DFT results

Task: estimate the r2SCAN result for tetragonal BeFe (space group No. 123).
Answer: largest local moment 2.38 μ_B and unsigned degree of spin polarisation at EF 48 %

Task: estimate the r2SCAN result for hexagonal AsEuLi (space group No. 189).
Answer: largest local moment 6.84 μ_B, magnetization 1.21 T, unsigned degree of spin polarisation at EF 100 % and min(E_non-FM) − EFM 14 meV per magnetic atom

Q: What does r2SCAN give for trigonal Cm2O2(CN2) (space group No. 164)?
A: The largest local moment is 6.36 μ_B, the magnetization is 0.00 T and the min(E_non-FM) − EFM is -24 meV per magnetic atom.

Q: What does PBE give for Gd2YO3Cl3 (space group Pmmn)?
A: The largest local moment is 6.79 μ_B, the magnetization is 0.00 T and the min(E_non-FM) − EFM is -4 meV per magnetic atom.

Q: What does r2SCAN give for hexagonal AuMn2 (space group No. 180)?
A: The largest local moment is 4.01 μ_B, the magnetization is 0.00 T, the unsigned degree of spin polarisation at EF is 0.0 % and the min(E_non-FM) − EFM is -357.7 meV per magnetic atom.
In experiments on AuMn2 (I4/mmm), the ordered moment is 4.56 μB (single crystal, for Mn, 295 K, single-crystal neutron diffraction).

Task: estimate the r2SCAN result for orthorhombic BaCu4LaO8 (space group No. 65) (remark: the magnetic order is undecided).
Answer: largest local moment 0.17 μ_B, magnetization 0.06 T, unsigned degree of spin polarisation at EF 98 % and min(E_non-FM) − EFM 2 meV per magnetic atom

Task: estimate the r²SCAN+U result for K3CoO4 (space group I-42m).
Answer: largest local moment 2.35 μ_B, magnetization 0.00 T and min(E_non-FM) − EFM -2 meV per magnetic atom

Task: estimate the r2SCAN result for beta-FeNaO2.
Answer: largest local moment 3.53 μ_B, magnetization 0.00 T and min(E_non-FM) − EFM -411 meV per magnetic atom
Experimentally, it has an ordered moment of 4.2 μB (β, for Fe, 290 K). Experimentally, FeNaO2 (R-3m) has a saturation moment per atom of 1.25 μB (in a saturating field, pulsed-field magnetization to 25 T).

Task: estimate the r2SCAN result for trigonal Br8Li2Ti3 (space group No. 156).
Answer: largest local moment 1.18 μ_B, magnetization 0.00 T and min(E_non-FM) − EFM -44 meV per magnetic atom

Task: estimate the r2SCAN result for tetragonal FeS (space group No. 119).
Answer: largest local moment 3.12 μ_B, magnetization 0.00 T and min(E_non-FM) − EFM -263 meV per magnetic atom
Measurements on FeS (hexagonal) find an ordered moment of 4 μB (for Fe, neutron diffraction).

Task: estimate the r²SCAN+U result for orthorhombic Co3Cr2Li3O8 (space group No. 22).
Answer: largest local moment 2.95 μ_B, magnetization 0.00 T and min(E_non-FM) − EFM -21 meV per magnetic atom

Task: estimate the r2SCAN result for ilmenite-type CoMnO3.
Answer: largest local moment 2.47 μ_B, magnetization 0.00 T and min(E_non-FM) − EFM -110 meV per magnetic atom
As measured, it has a saturation magnetisation of 0.161 T (ilmenite, 298 K).